DFT results

DFT (PBE) gives SiC in P3m1, trigonal a volume of 11.1 Å³/atom. Experimentally, SiC (R3m) has a volume of 10.35 Å³/atom (diffraction). DFT (PBEsol) gives Y2Sc3N5 in C2/m, monoclinic ((001) biaxial strain, ε = +1.5%) a calculated band gap of 0.00 eV. rev-vdW-DF2 predicts that MgGeO2 in P4mm, tetragonal (under an applied pressure of 6 GPa) has a calculated band gap of 1.49 eV. PBE0@PBE predicts that H2TeO4 in P2_12_12_1, orthorhombic ((001) biaxial strain, ε = -2.25%) has a calculated smallest direct gap of 4.393 eV. DFT (PBE) predicts that NaInS2 in R-3m, rhombohedral has a volume of 21.5 Å³/atom. Experimentally, it has a volume of 20.76 Å³/atom (diffraction). DFT (PBEsol) gives Ru2Rh3Co3 in P3m1 (+2% biaxial strain in the (0001) plane) a volume of 12.9 Å³/atom. PBE+D3(BJ) predicts that AuInBr4 in C2/m, monoclinic has a lattice constant a of 12.56 Å, a lattice constant b of 3.974 Å, a lattice constant c of 7.166 Å, a density of 5.941 g/cm³, a mean distance to the nearest neighbour of 2.723 Å and a β of the conventional cell of 99.41 °. revPBE gives Ca3Zn4P4 in Immm a density of states within about 0.4 eV of the Fermi level of 0.157 states/eV per atom. DFT (PBEsol) predicts that TiO2-II in Pbcn, orthorhombic (+1.6% strain applied along the [001] axis) has a static permittivity of 76.5. Experimentally, unstrained TiO2 (rutile, P42/mnm) has a static permittivity of 173 (single crystal, along the principal crystal axis). PBE+D3(BJ) predicts that Sc2Sb2S3Te3 in C2/m, monoclinic (remark: without LO-TO splitting) has a top optical phonon of 286 cm-1. MACE-MPA-0 (machine-learned potential) gives AuInSn in Cm, monoclinic an energy of formation of -0.20 eV/atom. DFT-LDA gives Ag2S in Fm-3m (remark: without LO-TO splitting) a top optical phonon of 86 cm-1. MACE-MPA-0 (machine-learned potential) predicts that VO2 in I4_1/amd, tetragonal has a lowest optical phonon at the zone centre (negative if imaginary) of 88.30 cm⁻¹. PET-OMAD-S (machine-learned potential) predicts that a 2D form of WAsBr (+0.5% in-plane biaxial strain) has a lowest optical phonon at the zone centre (negative if imaginary) of 135.6 cm⁻¹. DFT (PBE) gives H2NbBiO6 in R-3, rhombohedral a volume of 9.8 Å³/atom. DFT (PBEsol) predicts that rock-salt GeSe in Fm-3m (at 3 GPa) has a volume of 20.6 Å³/atom. Experimentally, GeSe (Pnma) at ambient pressure has a volume of 22.57 Å³/atom (diffraction). MACE-MPA-0 (machine-learned potential) gives LiBiPb2O6 in R3, rhombohedral a shear modulus (Hill average) of 37.63 GPa, a Young's modulus (Hill average) of 96.71 GPa, an elastic constant C11 of 136.4 GPa, an elastic constant C12 of 62.49 GPa, an elastic constant C13 of 41.88 GPa and an elastic constant C33 of 116.0 GPa. DFT-LDA gives P-Ti3AlC an energy of formation of -0.65 eV/atom. r2SCAN meta-GGA predicts that CdZrO3 in Pm-3m has a density of 6.062 g/cm³, a mean distance to the nearest neighbour of 2.220 Å, a lattice constant a of 4.100 Å and a mean distance from the Cd site to its 12 nearest neighbours of 2.899 Å. r2SCAN meta-GGA gives CaHfO2I2 in P4mm, tetragonal (under an applied pressure of 2 GPa) a calculated smallest direct gap of 2.790 eV. PBE+D3(BJ) predicts that NbW3S3Se5 in Cm, monoclinic (-1% strain applied along the [001] axis) has a longest distance from S to its first shell of neighbours of 2.441 Å and a mean transverse strain of 0.193 %. PET-OMat-S (machine-learned potential) gives Mg5HgSTe5 in Cm, monoclinic a shear modulus (Hill average) of 12.83 GPa, a Young's modulus (Hill average) of 34.39 GPa, a Poisson's ratio (Hill average) of 0.340, a longitudinal speed of sound in a polycrystal of 3.546 km/s, a transverse speed of sound in a polycrystal of 1.747 km/s and an elastic Debye temperature of 182.7 K. r2SCAN meta-GGA predicts that HfSiC2 in P3m1, trigonal has a density of 7.361 g/cm³, a mean distance to the nearest neighbour of 1.889 Å, a lattice constant a of 3.226 Å, a lattice constant c of 17.32 Å and a mean distance from the Hf site to its first shell of neighbours of 2.238 Å. DFT-LDA predicts that wurtzite InN in P6_3mc, hexagonal has an energy of formation of -0.18 eV/atom. Measurements on it find a formation enthalpy of -17 kJ/mol. r2SCAN meta-GGA predicts that NdZn2Si2 in I4/mmm, tetragonal has a density of states within about 0.2 eV of the Fermi level of 0.824 states/eV per atom, a spin polarisation near the Fermi level of 54.72 % and a largest spin moment on one atom of 2.960 μB. r2SCAN meta-GGA predicts that Pb3Zr2TiO9 in Amm2, orthorhombic ((100) biaxial strain, ε = -3%) (remark: doubtful) has a hole mass (harmonic mean over directions) of 0.715 m_e. DFT (PBEsol) gives HfZr2TiO8 in Pm a hole mass (harmonic mean over directions) of 2.801 m_e. GFN1-xTB (tight binding) gives rock-salt PbTe in Fm-3m a bulk modulus of 96 GPa. Experimentally, it has a bulk modulus of 38.9 GPa (NaCl-type, 298 K, X-ray diffraction). DFT (PBE) gives Zr3CN2 in Immm (-1% uniaxial strain along [001]) a volume of 12.5 Å³/atom. PBEsol+D3(BJ) predicts that BaAlGe in P-6m2, hexagonal has a volume of 26.6 Å³/atom. DFT (PBEsol) gives a 2D form of TlI an ionization energy of 5.12 eV. vdW-DF-C09 gives IrPt in R-3m, rhombohedral a density of states within about 0.2 eV of the Fermi level of 1.331 states/eV per atom and a mean Fermi velocity of 4.851 10⁵ m/s.